DFT results

We ran PBEsol on Mg2TaTi (P4/mmm) and found that its cell volume per atom is 18.6 Å³ per atom.

When Hf3ScTi4Sb4 (I4mm) is calculated with r²SCAN, the cell volume per atom is 20.2 Å³ per atom.

When scandium(III) selenide (Fddd) is calculated with PBEsol, the cell volume per atom is 23.2 Å³ per atom.

We ran MACE-MPA-0 (machine-learned potential) on CdAuCsTe2 (Cmme) and found that its cell volume per atom is 38.9 Å³ per atom.

When AlRu4Ge3 (Im-3m) is calculated with LAK, the cell volume per atom is 13.9 Å³ per atom.

When rock-salt sodium bromide is calculated with PBEsol, the cell volume per atom is 26.1 Å³ per atom. In the lab, it shows a volume of 26.65 Å³/atom (305 K, diffraction).

We ran AM05 on CoV6Se2 (P-62m) and found that its cell volume per atom is 13.1 Å³ per atom.

We ran OFR2 on B2 TiRu (Pm-3m) (-1.5% uniaxial strain along [111]) and found that its cell volume per atom is 14.2 Å³ per atom. Experiment gives unstrained TiRu (Pm-3m) a volume of 14.42 Å³/atom (diffraction).